{"formula": "HfRuMoN3", "sg": "I4mm", "xc": "SevenNet-0 (machine-learned potential)", "remark": "doubtful: it relaxed to a cell whose proportions differ from the given one's by over 8%", "average volume per atom [A^3/atom]": 11.1}
{"formula": "CoNiPAs", "sg": "Pmm2", "case": "at 16 GPa", "xc": "PET-OMat-S (machine-learned potential)", "average volume per atom [A^3/atom]": 12.1}
{"formula": "Y3GaAl4O12", "sg": "R3", "xc": "DFT (PBEsol)", "average volume per atom [A^3/atom]": 10.0}
{"formula": "ordered PbGe0.5Si2.5", "sg": "Cm", "case": "-1% uniaxial strain along [010]", "xc": "DFT (r2SCAN)", "average volume per atom [A^3/atom]": 24.5}
{"formula": "Cu2ZnGeSe4", "sg": "I-4", "case": "-4.5% biaxial strain in the (100) plane", "xc": "CHGNet 0.3.0 (machine-learned potential)", "average volume per atom [A^3/atom]": 22.0, "measured": "unstrained Cu2ZnGeSe4 (I-42m): volume 21.73 Å³/atom (diffraction)"}
{"formula": "SiO2", "sg": "P6222", "case": "+2% uniaxial strain along [0001]", "xc": "PET-OMAD-S (machine-learned potential)", "average volume per atom [A^3/atom]": 13.9, "measured": "unstrained SiO2 (P6222): volume 13.23 Å³/atom (diffraction)"}
{"formula": "ZrTiSi2", "sg": "Pmc21", "case": "-2% uniaxial strain along [100]", "xc": "CHGNet 0.3.0 (machine-learned potential)", "average volume per atom [A^3/atom]": 16.5}
{"formula": "ScGe2SbTe5", "sg": "P3m1", "xc": "DFT (LDA)", "average volume per atom [A^3/atom]": 27.2}
{"formula": "Ga2S2Se", "sg": "P-3m1", "case": "at 4 GPa", "xc": "PBE+D3(BJ)", "average volume per atom [A^3/atom]": 20.9}
{"formula": "AlB3N4", "sg": "Imm2", "case": "at 1.5 GPa", "xc": "PBE+D3(BJ)", "average volume per atom [A^3/atom]": 9.5}
{"formula": "tetragonal PbTiO3", "case": "-0.8% uniaxial strain along [110]", "xc": "DFT (PBEsol)", "average volume per atom [A^3/atom]": 12.7, "measured": "unstrained PbTiO3 (P4mm): volume 12.63 Å³/atom (diffraction)"}
{"formula": "TaNb5N6", "sg": "C2/m", "case": "-1% biaxial strain in the (001) plane", "xc": "PET-MAD-S 1.6 (machine-learned potential)", "average volume per atom [A^3/atom]": 10.7}
{"formula": "SnTaTe4", "sg": "P-6m2", "xc": "rev-vdW-DF2", "average volume per atom [A^3/atom]": 29.2}
{"formula": "Zn2In2S5", "sg": "P-3m1", "xc": "DFT (LDA)", "average volume per atom [A^3/atom]": 18.5, "measured": "Zn2In2S5 (R3m): volume 22.00 Å³/atom (diffraction)"}
{"formula": "zinc blende AlN", "xc": "rSCAN", "average volume per atom [A^3/atom]": 10.4, "measured": "AlN (P63mc): volume 10.43 Å³/atom (diffraction)"}
{"formula": "Ti3W2VN6", "sg": "Amm2", "xc": "MS2", "average volume per atom [A^3/atom]": 9.5}